| crystal | symmetry | system | observed | theory | remark | result |
|---|---|---|---|---|---|---|
| Hf2TiNi9(10-11) | R-3m | no spin | - | r²SCAN | - | workfunction 4.58 eV |
| Ba6Bi2O11 | P1 | - | - | r²SCAN | - | average volume per atom 18.6 Å^3/atom |
| Bi2Tc2O7 | Fd-3m | - | - | r²SCAN+rVV10 | - | net magnetic moment per magnetic atom with unconstrained spin directions 0.00 μB |
| LaFe4Si2 | Cmmm | - | - | r²SCAN | - | average volume per atom 15.7 Å^3/atom |
| Y2Fe3Ru(11-23) | R-3m | - | - | r²SCAN | - | workfunction 3.35 eV |
| VCrMn4Co6B6 | Pm | - | - | r²SCAN | - | shear modulus of elasticity 166 GPa; elastic modulus 404 GPa |
| AgNiFe9F30(010) | P-1 | - | - | r²SCAN+U | may be polar | surface energy σ 0.74 J m-2 |
| Cu9Mg8Fe3Sb4O27 | P321 | - | - | r²SCAN+U | the magnetic order is undecided | largest atom-resolved magnetic moment 3.76 μB; magnetization 0.10 T; lowest energy among non-FM spin configurations, referenced to FM -299 meV per magnetic atom |
| Pb3SnTe4(001) | P4/mmm | - | - | r²SCAN+rVV10 | - | surface energy σ 0.35 J m-2 |
| Sr3TaO5 | P4/mmm | - | - | r²SCAN | - | average volume per atom 16.4 Å^3/atom |
| Hg2GeBi4 | Pm | - | - | r²SCAN+rVV10 | - | density 9.86 g/cm³; Fermi-level density of states 0.14 per eV per atom |
| TaMn2C2 | R-3m | - | - | GGA-PBEsol | - | largest atom-resolved magnetic moment 1.62 μB; magnetization 0.80 T; modulus of the electron spin polarization P(EF) 10 %; lowest energy among non-FM spin configurations, referenced to FM 56 meV per magnetic atom |
| Sn(NO3)2 | P-3m1 | - | - | r²SCAN+rVV10 | - | density 3.44 g/cm³; E_hull (compound itself excluded from the hull) 314 meV/atom; crystal binding energy relative to isolated atoms 3.84 eV/atom |
| PtGaAlO5 | P-1 | - | - | r²SCAN | - | calculated band gap 1.05 eV |
| MgCrN2 | R-3m | - | - | r²SCAN | - | average volume per atom 9.2 Å^3/atom |
| Zr8CoNi5Pd3Pb8(01-12) | R3m | - | - | GGA-PBEsol | - | surface energy σ 1.68 J m-2 |
| Sc2Si2N4Se | Pmn21 | - | - | r²SCAN+rVV10 | - | calculated band gap 1.76 eV |
| Nd3Tb3CrBiTe(12-30) | P-6 | - | - | r²SCAN | - | surface energy σ 0.86 J m-2 |
| CuFe(CO3)2 | P-1 | - | - | r²SCAN+U+rVV10 | - | density 4.20 g/cm³; E_hull (compound itself excluded from the hull) 0 meV/atom |
| ScOsO4 | I41md | - | - | HSE | - | magnetic moment 0.00 μB per atom |
| GaTa3N6 | R-3 | - | - | r²SCAN | - | calculated minimum vertical gap between the valence and conduction bands 1.88 eV |
| α-MoGe2 | - | - | - | r²SCAN | - | bulk modulus 172 GPa |
| Ti4Mn3Fe(310) | Im-3m | - | - | r²SCAN | - | surface energy σ 2.00 J m-2 |
| Y3Se2S | Immm | - | - | r²SCAN | - | bulk modulus 87 GPa |
| Y4Zr4O5N4I6 | Immm | - | - | r²SCAN+rVV10 | - | shear modulus of elasticity 27 GPa; elastic modulus 66 GPa |
| TlAlSe2 | C2/c | - | - | r²SCAN+rVV10 | - | magnetic moment 0.00 μB per atom |
| MgGeO3 | R3c | - | MgGeO3 (C2/c): volume = 10.88 Å³/atom (293 K, diffraction) | r²SCAN | - | average volume per atom 9.4 Å^3/atom |
| LaPO4 | I41/a | no spin | LaPO4 (P21/c): optical gap = 8.0 eV (host exciton creation energy near 10 K) | r²SCAN+rVV10 | - | calculated band gap 5.12 eV |
| Sc2MoO5 | P4/m | - | - | HSE | - | calculated band gap 1.46 eV |
| KBiRe2O6 | Pmn21 | - | - | the RPA on the spins' coupling (on r²SCAN+U's orbitals) | - | FM stabilisation energy in the random-phase approximation (RPA) -459 meV per magnetic atom |
| SrCoSb2S5 | Cmcm | - | - | r²SCAN | - | average volume per atom 25.5 Å^3/atom |
| AlBO3 | P-3m1 | - | - | HSE | - | calculated minimum vertical gap between the valence and conduction bands 7.34 eV |